DFT results

| compound | symmetry | system | theory | mean atomic volume [Å^3/atom] | expt. |
|---|---|---|---|---|---|
| HfCoGa | P-62m | -1.5% biaxial strain in the (10-10) plane | SevenNet-l3i5 (machine-learned potential) | 15.2 | - |
| CuZr | P4/nmm, no. 129 | - | GGA-PBEsol | 16.9 | - |
| AlCu | R-3m, no. 166 | - | PET-OMAD-S (machine-learned potential) | 13.3 | AlCu (C2/m): volume = 14.03 Å³/atom (diffraction) |
| Cd2F6Pb | I4/mmm, no. 139 | +1.5% (001) biaxial strain | GGA-PBEsol | 14.8 | - |
| AlMo6Pt | Pm-3, no. 200 | +0.75% [111] uniaxial strain | MACE-MPA-0 (machine-learned potential) | 15.7 | - |
| BiSbAs2O10 | P-1 | -2% biaxial strain in the (100) plane | GGA-PBE | 14.4 | - |
| MgS2Sn | P4/nmm, no. 129 | P = 4 GPa | rVV10 | 22.6 | - |
| PbGe5C2 | P3m1 | - | rev-vdW-DF2 | 18.9 | - |
| Hf2N7Zr5 | C2/m, no. 12 | -1.2% (010) biaxial strain | GGA-PBE | 11.9 | - |
| BrCl2CsPb perovskite | P4/mmm, no. 123 | +1.2% (100) biaxial strain | GGA-PBE | 40.5 | - |
| AlB5N5P | P3m1, no. 156 | - | r²SCAN+D3(BJ) | 10.0 | - |
| GaN4Sc3 | Pmm2, no. 25 | P = 8 GPa | SevenNet-l3i5 (machine-learned potential) | 12.4 | - |
| Au4PbSnP4 | Amm2 | at 1 GPa | GGA-PBE | 21.1 | - |
| Cd5Se2Te3 | Cm | - | GGA-PBE | 33.5 | - |
| rock-salt PbTe | Fm-3m | - | GGA-PBE | 35.2 | volume = 33.73 Å³/atom (diffraction) |
| face-centered cubic Al | - | - | GGA-PBEsol | 16.2 | volume = 16.60 Å³/atom (diffraction) |